Computed values

MEAM (force field) run on NiTi (space group P3̄), biaxially strained by -2% in the (0001) plane finished: mean atomic volume = 13.2 Å³/atom [experiment: unstrained NiTi (P-3): volume 13.66 Å³/atom (diffraction)]
r2SCAN+D3(BJ) run on C6H4Br2O2S (space group Pc) finished: mean atomic volume = 13.5 Å³/atom
r2SCAN meta-GGA run on SrSnO₃ (strontium stannate) (space group Imma), P = 7.5 GPa finished: mean atomic volume = 12.8 Å³/atom [experiment: SrSnO3 (Pnma) at ambient pressure: volume 13.07 Å³/atom (diffraction)]
MACE-MPA-0 (machine-learned potential) run on GaMnNb (space group I4mm) finished: mean atomic volume = 14.6 Å³/atom
r2SCAN meta-GGA run on Co₃Ga₂In₂ (space group R3̄m), biaxially strained by -0.75% in the (101̄0) plane finished: mean atomic volume = 14.6 Å³/atom
optB88-vdW run on Li₂Pb₂Se₃ (space group C2/m) finished: mean atomic volume = 25.9 Å³/atom
DFT-LDA run on N₃Sc₂ (space group P3̄m1) (remark: doubtful: it relaxed to a cell whose proportions differ from the given one's by over 8%) finished: mean atomic volume = 10.9 Å³/atom
r2SCAN meta-GGA run on Bi₂FeO₆Ti (space group R3̄), biaxially strained by -3% in the (0001) plane finished: mean atomic volume = 12.0 Å³/atom
DFT (PBEsol) run on Cu4AuIn (space group C2/m) finished: mean atomic volume = 13.9 Å³/atom
DFT (PBEsol) run on LiYbCu2P2 (space group P-3m1) finished: mean atomic volume = 14.3 Å³/atom
r2SCAN meta-GGA run on WTi2IrO8 (space group Cmm2), -1.5% uniaxial strain along [001] finished: mean atomic volume = 10.8 Å³/atom
rev-vdW-DF2 run on B₂Ga₂N₃P (space group P3m1) finished: mean atomic volume = 12.2 Å³/atom
GFN1-xTB (tight binding) run on AgCl₄Cu₂ (space group P4̄2m), P = 1 GPa finished: mean atomic volume = 24.8 Å³/atom
DFT (PBEsol) run on CoRu₆ (space group R3̄m), P = 1.5 GPa finished: mean atomic volume = 13.7 Å³/atom
r2SCAN meta-GGA run on Co₃CrTe₄ (space group P4̄3m) (remark: doubtful) finished: mean atomic volume = 23.8 Å³/atom
rev-vdW-DF2 run on Mo₂Se₃Te₅W₂ (space group P3m1) finished: mean atomic volume = 23.5 Å³/atom